Calculated properties

Q: What does HSE06 give for Ga₃InAsSb₃ (R3m, no. 160)?
A: The density of electronic states g(E) within roughly 0.2 eV on either side of the Fermi level is 0.034 states/eV per atom, the shear modulus (VRH average) is 30.79 GPa, the Young's modulus E in the Hill approximation is 77.34 GPa, the second-order elastic constant C11 is 95.47 GPa, the second-order elastic constant C12 is 33.25 GPa and the second-order elastic constant C13 is 26.63 GPa.

Task: estimate the PBEsol result for Au₂SiS₃ (Cc, no. 9).
Answer: θ_D from elastic constants 167.4 K

Q: What does r2SCAN give for ordered Sn₀.₂₅Si₀.₇₅ (P4̄m2, no. 115) (at 0.5 GPa)?
A: The softest optical mode frequency at q = 0 (negative if unstable) is 106.7 cm^-1.

Q: What does PET-OMAD-S (machine-learned potential) give for Ti₃Mg₅ (I4/mmm, no. 139)?
A: The volume is 19.2 Å³/atom.

Task: estimate the LDA result for Nb4VZn (Amm2).
Answer: calculated band-gap energy 0.00 eV

Q: What does rMS-RPBEl give for ZnNbTi₂ (Fm3̄m, no. 225)?
A: The formation energy is -0.05 eV/atom.

Task: estimate the HSE06 result for Pd₂W (Immm, no. 71) (+3% equibiaxial strain in (001)).
Answer: density of electronic states g(E) within roughly 0.2 eV on either side of the Fermi level 0.439 states/eV per atom, ⟨v_F⟩ 6.618 10⁵ m/s, E(ε) − E(0) 40.47 meV per atom and average in-plane stress (σ_xx + σ_yy)/2 (tensile > 0) 13.87 GPa

Task: estimate the PET-MAD-S 1.6 (machine-learned potential) result for ordered Ba₀.₅Ca₀.₅F₂ (Cmc2₁, no. 36).
Answer: shear modulus (VRH average) 18.73 GPa, Young's modulus E in the Hill approximation 49.42 GPa, Poisson's ratio from the Hill-averaged bulk and shear moduli 0.319, speed of sound (longitudinal, polycrystalline) 4.205 km/s, aggregate shear-wave velocity V_S 2.167 km/s and θ_D from elastic constants 277.8 K

Q: What does HSE06 give for ordered Mg₀.₂₅Cd₀.₇₅Se (P4̄3m, no. 215)?
A: The volume is 28.3 Å³/atom.

Q: What does HSE06 give for ZrCu₂S₃ (C2/m, no. 12)?
A: The density is 4.530 g/cm³, the average distance from each atom to its closest neighbor is 2.303 Å, the lattice constant a is 18.43 Å, the lattice parameter b is 3.765 Å, the unit cell dimension c is 6.676 Å and the β angle of the conventional unit cell is 95.46 °.

Task: estimate the HSE06 result for Cd₂Sc (P6/mmm, no. 191).
Answer: density of electronic states g(E) within roughly 0.2 eV on either side of the Fermi level 0.601 states/eV per atom and ⟨v_F⟩ 5.894 10⁵ m/s

Q: What does GFN1-xTB (tight binding) give for Ge₇C (Amm2, no. 38) (-0.8% equibiaxial strain in (001))?
A: The volume is 21.3 Å³/atom.

Q: What does PBEsol give for AlNbO4 (F-43m)?
A: The softest optical mode frequency at q = 0 (negative if unstable) is 50.80 cm^-1, the ⟨ε_∞⟩ is 2.318, the directionally averaged long-wavelength refractive index is 1.523 and the linear birefringence (e-ray index minus o-ray index) is 0.000.

Q: What does SevenNet-0+D3(BJ) (machine-learned potential) give for SiO2 (C2) (-2.4% biaxial strain in the (010) plane)?
A: The volume is 14.4 Å³/atom.
Experimentally, unstrained SiO2 (P3221) has a volume of 12.54 Å³/atom (diffraction).

Q: What does HSE06 give for chalcopyrite GaCuS₂ (I4̄2d, no. 122) (+0.75% equibiaxial strain in (001))?
A: The calculated lowest direct band-gap energy E_dir is 2.120 eV, the E(ε) − E(0) is 0.640 meV per atom and the average in-plane stress (σ_xx + σ_yy)/2 (tensile > 0) is 0.710 GPa.
Experiment gives unstrained GaCuS2 (I-42d) a band gap of 2.43 eV.

Task: estimate the r²SCAN+D3(BJ)-ATM+SOC result for TaAg₃SSe₃ (R3m, no. 160) (remark: doubtful).
Answer: electron effective mass m* 0.63 m_e